First-principles data

compound; symmetry; system; expt.; functional; remark; result
MnSnSr2O6; P4/mmm; -; -; PBE; not the ground state; max. atomic spin moment ms 2.699 Bohr magnetons
AuAgSe; Cmme; -; -; PBE; without LO-TO splitting; highest-frequency Γ mode without LO–TO splitting 255 1/cm
NiPdPt2Co2; C2/m; under biaxial strain of -1% in the (001) plane; -; PBE; -; net magnetic moment μ 0.93 μ_B/atom
karrooite (MgTi2O5); Cmcm; -1% biaxial strain in the (001) plane; unstrained MgTi2O5 (Cmcm): volume 11.37 Å³/atom (diffraction); PBE; -; average volume per atom 11.5 Å3/atom
Ga3As2N; -; isolated sheet; -; LDA; -; calculated minimum direct energy gap 0.188 eV
MoAlN2; P-3m1; at the lattice parameters of VMoN2; -; revTPSS; -; calculated band-gap energy 0.00 eV
hexagonal zinc(II) selenide; -; -; -; revPBE+D3; -; lowest optical phonon frequency at Γ (imaginary shown as negative) 46.17 1/cm
NbTa5Sb2; P-4m2; under biaxial strain of +1% in the (001) plane; -; PBE; -; average volume per atom 18.9 Å3/atom